Simulation summary

Measurements on CdPtF6 (R-3) find a = 5.116 Å (single crystal, X-ray diffraction).
Q: What does DFT-PBEsol give for rhombohedral CdPtF6 (cadmium platinum fluoride) (R-3)?
A: The cell length a is 5.168 Å and the cell parameter along the c axis is 14.53 Å.

Task: estimate the MACE-MPA-0 (machine-learned potential) result for rhombohedral ordered AlP0.5As0.5(11-20) (R-3m) (16.4 Å film).
Answer: specific surface energy 0.68 J m⁻²

Q: What does DFT-PBEsol give for cubic Ir3Pt intermetallic (Pm-3m) (remark: doubtful: it includes the strain energy of another functional's geometry)?
A: The ΔE_mix vs. Fm-3m Pt and Fm-3m Ir is 101.4 meV atom⁻¹.

Task: estimate the DFT-PBEsol result for CoZnTe2 (P-4m2) (under +3% of biaxial strain in the (001) plane).
Answer: cell length a 4.286 Å and cell parameter along the c axis 5.654 Å

Q: What does rVV10+SOC give for TaNbN2 (P-6m2)?
A: The heat of formation is -1.18 eV/atom.

Q: What does mBJ give for YSc3Al2N6 (Pm)?
A: The electron band mass is 0.55 m0.

Q: What does DFT-r2SCAN give for a neutral Ni vacancy (site 2 of 2) in NiP2O6 (C2/c) (36-atom cell)?
A: The total spin magnetic moment of the cell is 6 μB and the largest local spin magnetic moment μ_spin is 1.922 μB.

Q: What does DFT-PBE give for B27 iron monoboride(001) (4.0 Å film) (remark: doubtful: it includes the strain energy of another functional's geometry)?
A: The specific surface energy is 2.68 J m⁻².